{"formula": "skutterudite Ir2Sn3S3", "sg": "R-3", "xc": "hybrid DFT (HSE06)", "computed least direct gap [eV]": 1.37}
{"formula": "SrLiAs", "sg": "Pnma", "xc": "hybrid DFT (HSE06)", "computed least direct gap [eV]": 1.73}
{"formula": "Lu2NaF7", "sg": "Cmm2", "xc": "hybrid DFT (HSE06)", "computed least direct gap [eV]": 8.52}
{"formula": "Al2SnO5", "sg": "Cmcm", "xc": "r2SCANh", "computed least direct gap [eV]": 5.13, "density [g/cm³]": 4.84, "energy above competing phases [meV/atom]": 101}
{"formula": "ZrAg2TeO6", "sg": "R-3", "xc": "PBE0", "computed least direct gap [eV]": 4.39, "density [g/cm³]": 7.19, "energy above competing phases [meV/atom]": 8}
{"formula": "AlAgSiTe4", "sg": "I-4", "xc": "hybrid DFT (HSE06)", "computed least direct gap [eV]": 2.43}
{"formula": "shortite Na2Ca2C3O9", "xc": "hybrid DFT (HSE06)", "computed least direct gap [eV]": 6.74, "experiment": "optical gap = 6.05 eV (powder, UV cutoff edge in diffuse reflectance)"}
{"formula": "Ag6(TeO6)(O2)", "sg": "P-1", "xc": "r2SCAN+rVV10", "computed least direct gap [eV]": 0.59}
{"formula": "Ag2SiO3", "sg": "Cmc21", "xc": "hybrid DFT (HSE06)", "computed least direct gap [eV]": 2.22}
{"formula": "calcite-type AlBO3", "xc": "hybrid DFT (HSE06)", "computed least direct gap [eV]": 8.09, "density [g/cm³]": 3.61, "energy above competing phases [meV/atom]": 26}
{"formula": "InPrRa2Se5", "sg": "Cmc21", "xc": "hybrid DFT (HSE06)", "remark": "4f levels left out", "computed least direct gap [eV]": 1.85}
{"formula": "ZnTeO4", "sg": "P2/c", "xc": "hybrid DFT (HSE06)", "computed least direct gap [eV]": 3.07}
{"formula": "Ga4Sb3P", "sg": "P-43m", "xc": "hybrid DFT (HSE06)", "computed least direct gap [eV]": 0.90, "computed band gap with spin-orbit coupling [eV]": 0.36}
{"formula": "Li8GeO6", "sg": "P63cm", "xc": "hybrid DFT (HSE06)", "computed least direct gap [eV]": 5.50, "computed band gap with spin-orbit coupling [eV]": 5.49}
{"formula": "SbPOF8", "sg": "P21/c", "xc": "HSE06+D3", "computed least direct gap [eV]": 7.72, "density [g/cm³]": 3.18, "energy above competing phases [meV/atom]": -5}
{"formula": "InAlO3", "sg": "P63/mmc", "xc": "HSEsol", "computed least direct gap [eV]": 4.51, "computed band gap with spin-orbit coupling [eV]": 4.17, "density [g/cm³]": 5.94, "energy above competing phases [meV/atom]": 38}